Simulation summary

Compound & Space group & System & Method & Theoretical lowest direct band-gap energy E_dir [eV] & experimental value \\
\hline
GaP & R-3m & +1% biaxial strain in the (11-20) plane & GW (G0W0@PBE) & 1.836 & unstrained GaP (sphalerite, F-43m): smallest direct gap = 2.9 eV \\
aluminum nitride (AlN) & - & +0.75% (0001) biaxial strain & PBE+D4 & 4.136 & unstrained AlN (wurtzite, P63mc): band gap = 6.0 eV (300 K) \\
magnesium titanate (MgTiO3) & R3c & fixed MgSiO3 cell & SCAN & 4.378 & unstrained MgTiO3 (R-3): band gap = 3.7 eV (298 K) \\
ordered Sn0.5Ge0.5O2 & Pmn21 & - & HSEsol & 2.398 & - \\
stishovite (SiO2) & P42/mnm & - & HSEsol & 7.150 & optical gap = 8.75 eV (single crystal, 290 K, optical absorption threshold) \\
ordered Mg0.5Cd0.5SnO3 & R3 & at 10 GPa & HSE06@PBE & 3.753 & - \\
scandium oxide (Sc2O3) & R-3c & - & LDA & 4.108 & Sc2O3 (Ia-3): band gap = 5.7 eV \\
CuOScTe & Pmm2 & +3% equibiaxial strain in (001), other strain components zero & HSE06 & 0.468 & - \\